## hcp Cd (space group P63/mmc)
SOGGA results
density of states within about 0.2 eV of the Fermi energy: 0.223 states/eV per atom
average electron speed at the Fermi level: 13.98 10⁵ m/s
direction-averaged Drude plasma frequency: 8.083 eV
unscreened plasma energy in the basal plane: 7.734 eV
intraband plasma energy for polarisation parallel to the c axis: 8.739 eV
direction-averaged resistivity scaling figure of merit (ρ_0λ): 11.86 10⁻¹⁶ Ω m²

## tin selenide (space group Fmm2, #42), external pressure of 1 GPa
rev-vdW-DF2 results
volume per atom: 27.9 Å³/atom
measured: SnSe (Fm-3m) at ambient pressure: volume 27.27 Å³/atom (diffraction)

## silver chromite (space group Cmcm, #63)
DFT-PBEsol results
ρ: 6.921 g/cm³
average distance from each atom to its closest neighbor: 2.003 Å
length of lattice vector a: 2.962 Å
lattice parameter b: 4.974 Å
unit-cell parameter c: 12.50 Å
average distance from the Ag site to its 2 nearest neighbors: 2.102 Å
measured: AgCrO2 (delafossite type, R-3m): density 6.63 g/cm³

## ordered AlAs0.75Sb0.25 (space group Pmm2, #25), external pressure of 6 GPa
PBEsol+D3(BJ) results
computed minimum direct energy gap: 0.658 eV

## Cu3AsSe4 (space group I-42m, #121)
DFT-HSE06 results
remark: doubtful
computed bandgap: 0.40 eV
measured: band gap 0.88 eV (298 K)

## ordered Si0.5Ge0.25Sn0.25 (space group P3m1, #156)
PET-OMAD-S (machine-learned potential) results
remark: without LO-TO splitting
highest phonon wavenumber at q = 0 (without LO–TO splitting): 437 1/cm

## germanium telluride (space group Cmcm, #63)
DFT (LDA) results
density of states within about 0.2 eV of the Fermi energy: 0.251 states/eV per atom
average electron speed at the Fermi level: 4.560 10⁵ m/s

## FeNb3 (space group Fm-3m, #225), at the lattice parameters of Nb3Ru
AM05+SOC results
magnetization M: 0.00 μ_B/atom

## CuInSn (space group P2/m)
optB86b-vdW results
remark: doubtful: it includes the strain energy of another functional's geometry
formation energy per atom: 0.06 eV per atom

## Ga3InSb2As2 (space group Amm2, #38)
r2SCAN+D3(BJ) results
remark: doubtful: it includes the strain energy of another functional's geometry
formation energy per atom: -0.26 eV per atom

## ordered Sr0.5Ca0.5Sb2 (space group P-1, #2), +0.5% (001) biaxial strain
DFT-PBEsol results
computed bandgap: 0.00 eV

## GeZr2S3Se3 (space group P3m1, #156), +0.75% (10-10) biaxial strain
rVV10 results
strain energy: 0.557 meV atom⁻¹
average in-plane stress (tensile positive): 0.511 GPa

## HgZn4Te5 (space group I-4)
DFT-r2SCAN results
conduction-band effective mass: 0.09 m0

## PtScLaSi2 (space group I-4m2, #119)
DFT-r2SCAN results
density of states within about 0.2 eV of the Fermi energy: 0.280 states/eV per atom
direction-averaged Drude plasma frequency: 2.261 eV
unscreened plasma energy in the basal plane: 2.305 eV
intraband plasma energy for polarisation parallel to the c axis: 2.171 eV
direction-averaged resistivity scaling figure of merit (ρ_0λ): 41.20 10⁻¹⁶ Ω m²
ρλ perpendicular to the c-axis: 40.45 10⁻¹⁶ Ω m²

## HfLu2MgO6 (space group R-3, #148)
HSE06+BSE results
589 nm refractive index with excitonic contributions included: 2.064

## CaScLi2Ga2 (space group P-3m1), +4.5% biaxial strain in the (0001) plane
DFT-HSE06 results
volume per atom: 22.6 Å³/atom

## germanium disulfide (space group P41212, #92)
DFT-r2SCAN results
volume per atom: 24.0 Å³/atom
measured: GeS2 (I-42d): volume 22.88 Å³/atom (diffraction)

## GaNaFr2F6 (space group Fm-3m, #225)
DFT-r2SCAN results
average high-frequency dielectric constant: 2.369
n_avg (long-wavelength limit, mean over directions): 1.539
n_e − n_o: 0.000

## PbLaO2Br (space group I4mm, #107)
DFT-r2SCAN results
minimum optical phonon frequency ω_min at the Γ point (imaginary modes negative): 64.96 1/cm
average high-frequency dielectric constant: 4.514
n_avg (long-wavelength limit, mean over directions): 2.125
n_e − n_o: -0.105

## Nb4Ti2N3 (space group Cm, #8)
PET-OMAD-S (machine-learned potential) results
remark: without LO-TO splitting
highest phonon wavenumber at q = 0 (without LO–TO splitting): 589 1/cm

## InGaPSb (space group R3m)
PET-MAD-S 1.6 (machine-learned potential) results
formation energy per atom: -0.24 eV per atom

## AlIn5As3P3 (space group P3m1, #156)
HSEsol results
computed minimum direct energy gap: 0.936 eV

## InNaF2Cl2 (space group P4/mmm, #123)
HSE06+BSE results
lowest direct exciton binding energy: 0.847 eV
reflectivity R(λ = 589 nm): 7.461 %
RI at 589 nm: 1.752

## tetraarsenic pentasulfide (space group P21/m, #11), external pressure of 4 GPa
HSE06+D3(BJ) results
volume per atom: 20.5 Å³/atom
measured: As4S5 (P21/m) at ambient pressure: volume 25.16 Å³/atom (diffraction)

## BaAu2O4 (space group I41/a)
WC results
volume per atom: 15.1 Å³/atom
measured: volume 15.14 Å³/atom (diffraction)

## MoReSn2S8 (space group P3m1, #156)
DFT-HSE06 results
density of states within about 0.4 eV of the Fermi energy: 0.144 states/eV per atom

## Cu3Pt2 (space group R-3m, #166), -1.2% (0001) biaxial strain
MEAM (force field) results
volume per atom: 13.4 Å³/atom

## zinc-blende ZnS, +1% (111) biaxial strain
DFT (LDA) results
volume per atom: 19.2 Å³/atom
measured: unstrained ZnS (F-43m): volume 19.84 Å³/atom (diffraction)

## Li9NS3 (space group Pm-3m, #221)
PET-OMat-S (machine-learned potential) results
remark: without LO-TO splitting
highest phonon wavenumber at q = 0 (without LO–TO splitting): 592 1/cm

## LiZnAsO4 (space group I-4)
DFT-PBEsol results
computed bandgap: 3.02 eV

## InBNP (space group P3m1), at 7.5 GPa
DFT-PBEsol results
remark: without LO-TO splitting
highest phonon wavenumber at q = 0 (without LO–TO splitting): 968 1/cm

## Li2NaSbBr6 (space group R-3, #148)
DFT-r2SCAN results
remark: doubtful
direction-averaged hole mass m_h (harmonic mean): 3.000 m0